DFT results

delafossite CuAlO2 (R-3m); BEEF-vdW (remark: without LO-TO splitting); top zone-centre optical mode 730 1/cm [expt.: highest zone-centre phonon 767.2 cm⁻¹ (rhombohedral delafossite, Raman spectroscopy)]